Calculated properties

formula	symmetry	system	theory	remark	result	lab value
CoNi<sub>3</sub>Si<sub>8</sub>	Cmmm	+3% [010] uniaxial strain	DFT-PBEsol	-	density of states within about 0.4 eV of the Fermi energy 0.212 states/eV per atom; strain energy E<sub>s</sub> 4.619 meV per atom; uniaxial stress (+ tensile, − compressive) 3.381 GPa	-
TaNbN<sub>2</sub>	P-62m	[1-100], [0001] shear strain component = +4.5%	DFT-PBE	-	density of states within about 0.4 eV of the Fermi energy 0.092 states/eV per atom; strain energy E<sub>s</sub> 15.56 meV per atom; shearing stress (τ) 10.07 GPa	-
Nb<sub>4</sub>SSe<sub>7</sub>	P3m1	(0001) in-plane biaxial strain of -3%	GFN1-xTB (tight binding)	-	density of states within about 0.4 eV of the Fermi energy 1.051 states/eV per atom; strain energy E<sub>s</sub> 9.891 meV per atom; average in-plane stress (σ<sub>xx</sub> + σ<sub>yy</sub>)/2 (tensile > 0) -3.369 GPa	-
RuIrO<sub>4</sub>	P-42<sub>1</sub>m	(110)-plane biaxial strain: +3%, cell clamped out of plane	DFT (r2SCAN)	-	density of states within about 0.4 eV of the Fermi energy 0.493 states/eV per atom; strain energy E<sub>s</sub> 41.91 meV per atom; average in-plane stress (σ<sub>xx</sub> + σ<sub>yy</sub>)/2 (tensile > 0) 19.93 GPa	-
Hf<sub>2</sub>WTiO<sub>8</sub>	C2/m	(010) in-plane biaxial strain of -0.8%	DFT (LDA)	doubtful	density of states within about 0.4 eV of the Fermi energy 0.539 states/eV per atom	-
NbWMo<sub>2</sub>S<sub>8</sub>	Pmm2	-1% [100] uniaxial strain	DFT-PBE	doubtful	density of states within about 0.4 eV of the Fermi energy 0.230 states/eV per atom	-
W<sub>3</sub>Mo<sub>5</sub>N<sub>8</sub>	C2/m	+2% [001] uniaxial strain	DFT (r2SCAN)	-	density of states within about 0.4 eV of the Fermi energy 0.419 states/eV per atom; strain energy E<sub>s</sub> 5.427 meV per atom; uniaxial stress (+ tensile, − compressive) 8.582 GPa	-
CuCo2	P-6m2	-	DFT-PBE	-	density of states within about 0.4 eV of the Fermi energy 0.886 states/eV per atom; spin polarization P close to the Fermi level -60.61 %; maximum atom-resolved spin moment 1.659 Bohr magnetons	-
Co	Fm-3m	spins alternating (111) planes	DFT-PBE	-	density of states within about 0.4 eV of the Fermi energy 2.296 states/eV per atom; maximum atom-resolved spin moment 0.000 Bohr magnetons; ħω_p (directional average) 7.862 eV; orientationally averaged ρλ figure of merit 2.811 10⁻¹⁶ Ω m²; relative energy (reference: run with ferromagnetic initial moments) 176.9 meV per Co atom	Co (P63/mmc): plasma energy = 3.97 eV (Drude fit by eye to infrared optical constants), product of resistivity and mean free path = 12.2 10⁻¹⁶ Ω m² (film, by Fuchs' model, Fuchs-Sondheimer fit of resistivity against thickness); Co (cubic close-packed (fcc), nanocrystalline, Fm-3m): ordered moment = 1.8 μB (film, 21.6 nm, for Co, 300 K, SQUID magnetometry)
ZrTa<sub>3</sub>Si<sub>2</sub>	Pmc2<sub>1</sub>	-	DFT-PBEsol	-	density of states within about 0.4 eV of the Fermi energy 0.592 states/eV per atom	-
SiSn	P-3m1	-	RPBE	-	density of states within about 0.4 eV of the Fermi energy 0.149 states/eV per atom	-
Ta3Mo2CrN6	P3m1	+1% biaxial strain in the (0001) plane, other dimensions held	DFT-PBE	-	density of states within about 0.4 eV of the Fermi energy 0.453 states/eV per atom	-
ScMn<sub>6</sub>Sn<sub>6</sub>	P6/mmm	↑↓↑↓ spin stacking of (10-11) planes	DFT (r2SCAN)	-	density of states within about 0.4 eV of the Fermi energy 0.653 states/eV per atom; maximum atom-resolved spin moment 3.334 Bohr magnetons	ScMn6Sn6 (P6/mmm): ordered moment = 2.15 μB (powder, for Mn, 2 K, neutron diffraction)
Pb<sub>6</sub>C<sub>5</sub>Ge	P3m1	-	r2SCAN+rVV10	-	density of states within about 0.4 eV of the Fermi energy 0.233 states/eV per atom	-
RuCoNi2Si8	Cmmm	+2.25% biaxial strain in the (001) plane	RPBE	-	density of states within about 0.4 eV of the Fermi energy 0.280 states/eV per atom	-
thiospinel FeCo<sub>2</sub>S<sub>4</sub>	-	-	DFT (r2SCAN)	-	density of states within about 0.4 eV of the Fermi energy 0.675 states/eV per atom	-